## sodium yttrium copper sulfide (NaY$_2$CuS$_4$) [No. 63]
r2SCAN+rVV10 results
V/N: 21.3 A^3/atom

## Si$_2$AsP, isolated sheet, -1% in-plane biaxial strain
HSE06@PBE results
calculated E$_g$^dir: 2.583 eV

## lead zirconium titanium oxide (Pb$_2$ZrTiO$_6$) [No. 25], -0.5% equibiaxial strain in (001)
r2SCAN results
remark: without LO-TO splitting
maximum zone-center phonon frequency (no LO-TO splitting): 735 cm⁻¹

## WNi2 [I4/mmm]
PBE results
ρ$_{calc}$: 13.32 g/cc
mean nearest-neighbour distance: 2.530 Å
lattice parameter along the a axis: 3.096 Å
lattice parameter c: 7.838 Å
average of the 10 shortest interatomic distances from the W site: 2.570 Å

## InAlPAs [No. 25], uniaxial strain ∥ [100]: -2%
PBEsol+D3(BJ) results
calculated E$_g$: 0.92 eV

## potassium thallium chloride (KTlCl$_2$) [No. 164], fixed KTlBr$_2$ cell
MACE-MPA-0 (machine-learned potential) results
arithmetic mean of the Voigt and Reuss shear moduli: 7.30 GPa
Hill-averaged Young's modulus: 18.86 GPa
C$_{11}$: 27.29 GPa
C$_{12}$: 13.25 GPa
C$_{13}$: 6.74 GPa
C$_{33}$: 28.17 GPa

## ilmenite-type CaSnO$_3$, at 3 GPa
HSE06@PBE results
calculated E$_g$^dir: 5.148 eV

## Fe3Pd5 [Pmm2]
MACE-MPA-0 (machine-learned potential) results
V/N: 14.4 A^3/atom

## hafnium zirconium nitride (HfZrN$_2$) [No. 187]
PBE results
near-Fermi-level density of states (DOS, window half-width ≈ 0.2 eV): 0.269 states/eV per atom

## 4H-SiC [No. 186], +2.4% [11$\bar{2}$0]/[1$\bar{1}$00] shear strain
PBE results
ΔE vs. the undeformed cell: 3.673 meV per atom
shearing stress: 4.684 GPa

## Sc3AlO6 [R3]
PBEsol results
V/N: 10.7 A^3/atom

## HfV [Pm-3m]
r2SCAN results
remark: not the ground state
near-Fermi-level density of states (DOS, window half-width ≈ 0.2 eV): 0.578 states/eV per atom
average v$_F$: 4.110 10⁵ m/s
spin polarization near the Fermi level: -57.27 %
largest local magnetic moment (spin contribution): 2.041 μB

## rutile SnO$_2$, -1% equibiaxial strain in (001)
HSE06@PBE results
calculated E$_g$^dir: 2.832 eV
measured: unstrained SnO2 (P42/mnm): band gap 3.5 eV (approximate)

## GeSiO$_4$ [No. 109], under biaxial strain of +1% in the (001) plane, other dimensions fixed
PBEsol results
mean in-plane stress σ$_∥$ (positive = tensile): 4.921 GPa

## Pt-Fe compound Pt$_3$Fe [No. 12]
LDA results
remark: doubtful: it includes the strain energy of another functional's geometry
ΔE$_f$: -0.06 eV atom⁻¹
measured: Pt3Fe (Pm-3m): formation enthalpy -82.78 kJ/mol (high-temperature direct synthesis calorimetry)

## spinel Sn$_3$N$_4$
mBJ results
calculated E$_g$: 1.43 eV
measured: band gap 1.6 eV (γ, spinel, direct, approximate)